Calculated properties

[revPBE+D3(BJ)] Al2Ga3InAs6 (P3m1, No. 156): V/N = 23.4 Å³/atom
[SevenNet-l3i5+D3(BJ) (machine-learned potential)] ordered Hg0.5Mg0.5Se (P63mc, No. 186): enthalpy of formation = -0.67 eV atom⁻¹
[PET-OMAD-S (machine-learned potential)] GaInPt (F-43m, No. 216): incompressibility = 105 GPa
[GLLB-SC] Zn3SSe2 (Cmc21), -1.5% biaxial strain in the (100) plane: reciprocal of the direction-averaged inverse hole effective mass = 0.429 mₑ
[PBEsol] AgK2Br3 (P-3m1, No. 164): enthalpy of formation = -1.34 eV atom⁻¹
[SevenNet-l3i5 (machine-learned potential)] cubic perovskite NiKF3 (Pm-3m, No. 221): V/N = 13.5 Å³/atom
[PBE] ordered ZnS0.5Se0.5 (P-4m2, No. 115), +1.2% uniaxial strain along [001]: V/N = 21.9 Å³/atom
[r²SCAN] MoTe2, 2D form: average in-plane Young's modulus of the sheet = 82.20 N/m
[revPBE] NbVLi2O6 (R3, No. 146): calculated energy gap = 2.57 eV
[r²SCAN] Al2Au2Th (P4/nmm, No. 129), -0.75% biaxial strain in the (110) plane: wavenumber of the lowest-lying optical phonon at the Brillouin zone centre (negative if imaginary) = 56.59 1/cm
[PBE] ZrHf3S8, sheet: reciprocal of the direction-averaged inverse hole effective mass = 0.259 mₑ
[PBEsol] BAlSb2 (P-4m2, No. 115): wavenumber of the lowest-lying optical phonon at the Brillouin zone centre (negative if imaginary) = 64.41 1/cm
[WC] Sc2YLaO6 (P4/mmm, No. 123) (remark: doubtful: it includes the strain energy of another functional's geometry): enthalpy of formation = -3.51 eV atom⁻¹
[PBEsol] ZrHf2O6 (P-3m1, No. 164): reciprocal of the direction-averaged inverse hole effective mass = 0.707 mₑ
[PBE] TiV2Ni3 (P-3): lattice constant a = 7.143 Å, unit-cell edge length c = 5.096 Å
[PBEsol] WAl2B2 (Imm2), on the lattice of CrAl2B2: average nearest-neighbour interatomic distance = 1.995 Å, average distance from the W site to its 4 nearest neighbors = 2.184 Å
[r²SCAN] Al2InScN4 (P4/mmm, No. 123) (remark: doubtful): reciprocal of the direction-averaged inverse hole effective mass = 0.485 mₑ
[PET-MAD-S 1.6 (machine-learned potential)] BAl6PAs6 (Imm2, No. 44): VRH shear modulus G = 46.92 GPa, E_VRH = 116.4 GPa, Poisson's ratio (Hill) = 0.240, empirically predicted hardness H_V = 7.084 GPa, isotropic aggregate V_P = 6.128 km s⁻¹, aggregate shear-wave velocity V_S = 3.583 km s⁻¹
[PBE] FeGaO3 (R-3, No. 148): maximum local spin moment = 3.672 μB; vs experiment: FeGaO3 (Pna21): ordered moment = 4.5 μB (for Fe, Fe2 site)
[PET-MAD-S 1.6 (machine-learned potential)] InYN2 (P4/nmm, No. 129) (remark: without LO-TO splitting): maximum zone-center phonon frequency (no LO-TO splitting) = 605 1/cm
[PBEsol] SiCO4 (C2, No. 5), at 7.5 GPa: V/N = 11.0 Å³/atom
[PBEsol] ordered AlP0.5As0.5 (Pmn21, No. 31), on the lattice of Ga2PAs: average nearest-neighbour interatomic distance = 2.378 Å, average distance from the Al site to its 4 nearest neighbors = 2.402 Å
[PBEsol] Mg3P2 (P-3m1, No. 164): enthalpy of formation = -0.65 eV atom⁻¹; vs experiment: Mg3P2 (Ia-3): formation enthalpy = -464 kJ/mol (298 K)
[PET-MAD-S 1.6 (machine-learned potential)] Si2GeSn (P-4m2), +2% biaxial strain in the (001) plane, other dimensions held (remark: without LO-TO splitting): maximum zone-center phonon frequency (no LO-TO splitting) = 359 1/cm